Computed values

Crystal, Symmetry, System, Functional, Cell volume per atom [Å³ per atom], measured
delafossite copper scandium oxide, R3̄m, -, MACE-MPA-0+D3(BJ) (machine-learned potential), 13, volume 12.75 Å³/atom (diffraction)
CaCuBi intermetallic, F4̄3m, -, r²SCAN+D4, 24, -
Sb₂As₅P₅, Pm, 1 + 1 superlattice, PET-OMAD-S (machine-learned potential), 21, -
Hf₂ZrGeN₄O₂, P4mm, 1 + 1 superlattice, HSE06 hybrid DFT, 16, -
NbS2H, R3m, -, SevenNet-0+D3(BJ) (machine-learned potential), 16, -
tin ditelluride (SnTe₂), P3̄m1, -, optPBE-vdW, 33, -
ZnGaPO, Pmc2₁, -, MACE-MPA-0 (machine-learned potential), 16, -
V₂SiGeO₄, R3̄m, 2 + 2 superlattice, PET-OMat-S (machine-learned potential), 12, -
Sc₃Zr intermetallic, P2₁/m, -, PET-OMAD-S (machine-learned potential), 23, -
L21 MnCo₂Al, -, -, GGA-PBEsol, 11, -
francium cesium platinum hydride (FrCsPtH₂), P4/mmm, 2 + 2 superlattice, GGA-PBEsol, 25, -
MnCoN2, P-4m2, 1 + 1 superlattice, rSCAN, 9, -
TiCo₂Pt intermetallic, P4/mmm, -, PET-OMat-S (machine-learned potential), 13, -
platinum silicide (PtSi₂), Fm3̄m, -, OFR2, 16, -
Hf2O, P-3m1, -, BEEF-vdW, 16, -
Nb₂Cd₃Ir₃ intermetallic, R3̄m, 1 + 1 superlattice, vdW-DF-cx, 17, -
HfAuIn intermetallic, F4̄3m, -, r2SCAN meta-GGA, 22, -
LaYCd₆ intermetallic, P4/mmm, 1 + 1 superlattice, HSE06 hybrid DFT, 24, -
MnCo3, P4/mmm, -, MACE-MPA-0 (machine-learned potential), 12, -
Zr₄In₂AlGa intermetallic, Cmmm, 2 + 2 superlattice, GGA-PBEsol, 20, -
SrPtSi₂Ge, I4mm, -, PET-OMAD-S (machine-learned potential), 19, -
Sr2AuBi, Fm-3m, -, PET-MAD-S 1.6+D3(BJ) (machine-learned potential), 31, -
copper platinum cobalt oxide (CuPtCo₂O₄), P2/c, 2 + 2 superlattice, GGA-PBEsol, 10, -
molybdenum aluminum ruthenium nitride (Mo₄AlRuN₂), P6̄m2, 2 + 2 superlattice, r2SCAN meta-GGA, 13, -
cesium nickel rhodium sulfide (Cs₂NiRhS₄), P2/c, 2 + 2 superlattice, GGA-PBEsol, 21, -
iron rubidium potassium selenide (Fe₄RbKSe₄), P4/nmm, 2 + 2 superlattice, PET-OMat-S (machine-learned potential), 22, -
rock-salt potassium chloride, Fm3̄m, -, r²SCAN+D4, 31, volume 30.94 Å³/atom (diffraction)
wurtzite-derived Mg₂PN₃, -, -, HSE06 hybrid DFT, 11, volume 10.87 Å³/atom (diffraction)
Ca₂ZrSiO₆, P4/mmm, 2 + 2 superlattice, MACE-MPA-0 (machine-learned potential), 12, -
HfPdRuCu intermetallic, P4/mmm, 1 + 1 superlattice, TM, 15, -
Co₂CuAl₃ intermetallic, Cmmm, -, GGA-PBEsol, 12, -
chromium hafnium nitride (CrHfN₂), I4₁/amd, -, r²SCAN+rVV10, 10, -